Calculated properties

r2SCAN predicts that Na2ZnAsH (P21/m) has an enthalpy of formation of -0.44 eV per atom.

HSE06 predicts that NiAsSe (P2$_1$/c) has a calculated band gap of 0.00 eV.

r2SCAN gives Pd4GaSi (Pnma) a number of electrons in occupied 4d states per Pd atom of 9.3, an occupied Pd 4d band center relative to the Fermi level of -3.26 eV, a number of electrons in occupied 4s states per Ga atom of 1.2, an occupied Ga 4s band center relative to the Fermi level of -6.88 eV, a number of electrons in occupied 4p states per Ga atom of 2.1 and an occupied Ga 4p band center relative to the Fermi level of -3.46 eV.

r2SCAN+rVV10 predicts that the rubidium samarium neptunium sulfide Rb$_4$Sm$_3$NpS$_8$ (R$\bar{3}$m) has an electron band mass of 0.56 m₀.

r2SCAN predicts that the sodium tin arsenide Na$_5$SnAs$_3$ (P2$_1$/c) has an electric field gradient (EFG) V$_{zz}$ at tin nuclei of -6.43 ×10²¹ V/m² and an EFG asymmetry (Sn) of 0.62.

r2SCAN predicts that the Pd-Pt-Cu-In compound PdPtCuIn (I$\bar{4}$m2) has a free-carrier plasma energy without interband screening of 6.85 eV, a lowest of the three principal unscreened plasma energies of 5.89 eV, a plasmonic quality factor −ε$_1$/ε$_2$ at 633 nm of 0.33, an absorptance averaged over the solar spectrum in the opaque limit of 34 %, a daylight transmittance of a 10 nm film of 29 % and a width of the hyperbolic region of 0.00 eV.

r2SCAN+rVV10 predicts that Cs$_2$Y$_2$SeS$_3$ (P3m1) has a mean Bader basin volume V$_{Bader}$ of Cs of 35.3 Å³, a mean Bader basin volume V$_{Bader}$ of Y of 14.9 Å³, a mean Bader basin volume V$_{Bader}$ of Se of 36.1 Å³ and a mean Bader basin volume V$_{Bader}$ of S of 32.9 Å³.

r2SCAN predicts that the calcium platinum antimonide CaPtSb (Pnma) has a calculated E$_g$ (with SOC) of 0.00 eV.

r2SCAN+rVV10 gives the gold tin selenide AuSn$_3$Se$_2$ (I4/mmm) a width of the hyperbolic region of 0.00 eV and an average interband dielectric loss factor ε″ over the 800–2500 nm band of 30.

r2SCAN predicts that the actinium iridium hydride AcIrH$_4$ (C2/c) has an electron effective mass at 8° from [10$\bar{1}$] of 0.20 m₀, a b-axis electron effective mass of 0.35 m₀ and an electron effective mass at 4° from [101] of 1.1 m₀.

r2SCAN+rVV10 predicts that NaAsF$_4$ (P2$_1$/c) has an energy above hull (E$_{hull}$) of 0.0 meV/atom, an atomisation energy per atom of 3.83 eV per atom and a density ρ of 3.30 g/cc.

r2SCAN+rVV10 shifted to the HSE06 gap predicts that the magnesium cadmium iodide MgCdI$_4$ (R$\bar{3}$m) has an E$_{onset}$ (direct absorption, α = 1/μm) of 4.14 eV, a calculated energy difference ΔE (absorption onset minus band gap) of 0.80 eV, an E$_{onset}$ (direct absorption, α = 10/μm) of 4.44 eV, an α$_{direct}$ at λ = 589 nm of 0.00 per μm and a theoretical maximum power conversion efficiency of a 0.5 μm thick solar cell from direct absorption of 0.1 %.

r2SCAN predicts that HfNb2Fe (Cmcm) has a D(E$_F$) with spin-orbit interaction of 0.91 per eV per atom and a cohesive energy including spin-orbit coupling of 5.78 eV per atom.

r2SCAN predicts that Na3Cr3SnS8 (R-3m) has an energy above hull (E$_{hull}$) of 3 meV/atom, an atomisation energy per atom of 3.83 eV per atom, a density ρ of 3.41 g/cc and a ΔE$_f$ with SOC of -1.124 eV per atom.

r2SCAN gives CoRhPt (C2/m) an average Bader charge of Co of 0.52 e, an average Bader charge of Rh of -0.10 e and an average Bader charge of Pt of -0.42 e.

r2SCAN gives the zirconium titanium niobium oxide Zr$_2$TiNbO (P4/mmm) a reflectance at a wavelength of 450 nm of 52 %, a reflectance at a wavelength of 550 nm of 59 %, a reflectance at a wavelength of 633 nm of 59 % and a reflectance at a wavelength of 650 nm of 59 %.

r2SCAN gives LaGeBO5 (P31) a modulus of rigidity (G) of 64.8 GPa, an E-modulus of 169 GPa, a Poisson's ratio (μ) of 0.30, a density ρ of 5.15 g/cc, a bulk modulus of 142 GPa and a universal anisotropic index of 0.07.

r2SCAN predicts that the Nb-Pd compound Nb$_{13}$Pd$_3$ (Amm2) has a calculated band gap of 0.00 eV.

r2SCAN predicts that K$_3$(CO$_3$)F (R$\bar{3}$c) has an atomic volume of 16.0 A^3/atom. Experiment gives it a volume of 16.27 Å³/atom (diffraction).

HSE06 gives iron(III) oxyfluoride (Pmmn) a max. abs. magnetic moment per Fe atom (within atomic spheres) of 4.02 μB, a max. abs. magnetic moment per O atom (within atomic spheres) of 0.18 μB and a max. abs. magnetic moment per F atom (within atomic spheres) of 0.15 μB. Experimentally, FeOF (P42/mnm) has an ordered moment of 4.8 μB (for Fe, 4.2 K).

HSE06 gives FeCr$_2$O$_8$(NO$_2$) (C2/m) a calculated band gap of 3.13 eV.

r2SCAN gives CuNi3Se8 (C2/m) a resistivity–mean free path product along the worst axis of 22.4 ×10⁻¹⁶ Ω m².

r2SCAN+U gives the barium manganese plutonium oxide Ba$_3$MnPu$_2$O$_9$ (P$\bar{3}$m1) an electron band mass of 31.00 m₀.

r2SCAN gives the magnesium rhodium antimonide MgRh$_2$Sb (P4/mmm) an average Bader charge of Mg of 1.63 e, an average Bader charge of Rh of -0.90 e and an average Bader charge of Sb of 0.18 e.